Calculated properties

## Ga<sub>3</sub>AlO<sub>6</sub> [Cm, no. 8]
LDA results
electron effective mass m*: 0.27 m_0

## FePd [R-3m, no. 166], -1% biaxial strain in the (0001) plane
MEAM (force field) results
strain energy per atom: 2.917 meV atom⁻¹
mean in-plane stress σ<sub>∥</sub> (positive = tensile): -3.508 GPa

## Al<sub>3</sub>PAs<sub>2</sub> [I-4m2, no. 119]
GW (G0W0 from PBE) results
calculated direct gap E<sub>g</sub>,dir: 2.497 eV

## Zr2N [P42/mnm], +3.6% uniaxial strain along [001]
r²SCAN results
density of states N(E) averaged over approximately E<sub>F</sub> ± 0.2 eV: 0.472 states/eV per atom
strain energy per atom: 20.02 meV atom⁻¹
stress along the uniaxial loading direction (positive for tension): 10.78 GPa

## CuInO<sub>2</sub> [P6<sub>3</sub>/mmc, no. 194], on the lattice of CuGaO2
HSE03 results
calculated direct gap E<sub>g</sub>,dir: 3.170 eV

## TaNb<sub>2</sub>TiN<sub>4</sub> [R3m, no. 160], on the lattice of TaNb2VN4
GGA-PBE results
density of states N(E) averaged over approximately E<sub>F</sub> ± 0.2 eV: 0.443 states/eV per atom

## InGa<sub>3</sub>AlSb<sub>5</sub> [Imm2, no. 44], +2.4% biaxial strain in the (001) plane
PBE+D4 results
remark: doubtful
strain energy per atom: 7.281 meV atom⁻¹

## YIn<sub>2</sub>N<sub>3</sub> [P-3m1, no. 164]
GGA-PBEsol results
cell volume per atom: 13.3 Å^3/atom

## Ag<sub>3</sub>SeS<sub>2</sub> [P4/mmm, no. 123]
MACE-MPA-0 (machine-learned potential) results
softest optical mode frequency at q = 0 (negative if unstable): -88.49 cm^-1

## Fe<sub>8</sub>Co<sub>7</sub>Pt [P4/mmm, no. 123]
SevenNet-l3i5 (machine-learned potential) results
VRH shear modulus G: 52.05 GPa
Young's modulus (Voigt–Reuss–Hill average): 133.5 GPa
elastic constant C<sub>11</sub>: 100.1 GPa
elastic constant C<sub>12</sub>: 86.85 GPa
elastic constant C<sub>13</sub>: 108.5 GPa
elastic constant C<sub>33</sub>: 214.2 GPa

## InTe2 [P-3m1], +1% biaxial strain in the (001) plane
GGA-PBE results
cell volume per atom: 31.1 Å^3/atom

## zinc-blende AlP [F-43m]
GGA-PBE results
calculated bandgap: 1.63 eV
experiment: band gap 2.41 eV (zincblende, 300 K, indirect)

## SrCaSn<sub>2</sub>O<sub>6</sub> [P4/mmm, no. 123]
rigid-ion Morse (force field) results
cell volume per atom: 13.2 Å^3/atom

## Mg<sub>3</sub>HgF<sub>8</sub> [C2/m, no. 12]
GGA-PBEsol results
cell volume per atom: 12.3 Å^3/atom

## niccolite (NiAs)
GGA-PBEsol results
density of states N(E) averaged over approximately E<sub>F</sub> ± 0.2 eV: 0.563 states/eV per atom
Fermi velocity averaged over the Fermi surface: 5.437 10⁵ m/s
melting temperature T<sub>m</sub>: 1186 K
experiment: melting point 1243 K

## Ni<sub>3</sub>Cu<sub>3</sub>Sb<sub>2</sub> [P-4m2, no. 115]
BLYP results
density of states N(E) averaged over approximately E<sub>F</sub> ± 0.2 eV: 0.501 states/eV per atom